DFT results

Compound; Symmetry; Case; Functional; Calculated band gap [eV]; lab value
tetragonal Hg2BrI; I4mm, #107; constrained to the Hg2ClI lattice; HSE06@PBE; 2.46; -
Mg3In2GeO8; Cm; -; DFT-PBEsol; 1.82; -
tetragonal Nb2S5; I4/mmm, #139; -; DFT-r2SCAN; 0.00; -
MnNi2Cl6; -; sheet; DFT-PBEsol; 0.49; -
tetragonal WMoO6; P4mm, #99; -1% isotropic strain within the (001) plane; HSE06@PBE; 1.80; -
tetragonal magnesium ditantalate; P42/mnm, #136; uniaxial strain ∥ [001]: -0.8%; HSE06@PBE; 4.79; MgTa2O6 (P42/mnm): optical gap = 4.28 eV (at an unstated temperature, from the absorption edge in transmission, on a single crystal)
BP; P-6m2; -; DFT (LDA); 0.56; BP (F-43m): band gap = 2.0 eV (300 K)
orthorhombic Hf2ZrNbO8; Pmm2, #25; -2% isotropic strain within the (001) plane; DFT-PBEsol; 0.00; -
tetragonal hafnium zirconate; P-4m2, #115; +2% isotropic strain within the (001) plane; HSE06@PBE; 5.89; -
HfO2; P42/nmc; -; RPBE; 4.87; HfO2 (phase not stated): band gap = 5.68 eV
Pt2Cu3; R-3m; +2% biaxial strain in the (11-20) plane; DFT-PBEsol; 0.00; -
rhombohedral Na2Nb2O3S3; R3, #146; -; DFT-HSE06; 1.88; -
hexagonal WTiTe4; P-6m2, #187; -; optB88-vdW; 0.00; -
cubic rubidium trifluorocadmate; Pm-3m, #221; constrained to the CsCdF3 lattice; GW (G0W0 from PBE); 5.86; -
BaHfTi2O7; Imma; at 4 GPa; DFT-HSE06; 4.13; -
Zn4SSe2Te; Pmm2; +2% uniaxial strain along [100]; HSE03; 1.91; -
spinel CdAl2O4; Fd-3m; -; DFT (LDA); 2.84; -
monoclinic InAlO3; C2/m, #12; -; DFT-PBEsol; 2.08; -
Na2BiVO6; R3; on the lattice of Na2BiNbO6; DFT-HSE06; 1.76; -
CoVAsP; P3m1; at 1.5 GPa; DFT-PBEsol; 0.00; -
wurtzite cadmium(II) telluride; -; +2% isotropic strain within the (0001) plane; r²SCAN+rVV10; 0.96; CdTe (P63mc): band gap = 1.47 eV (film, UV-Vis absorption)
rhombohedral RhCo; R-3m, #166; -; optB86b-vdW; 0.00; -
monoclinic ZrMoO5; Pm, #6; -; revPBE; 0.78; -
polar orthorhombic zirconium(IV) oxide; -; -; PBE0; 6.28; ZrO2 (phase not stated): band gap = 5.8 eV (gate oxide)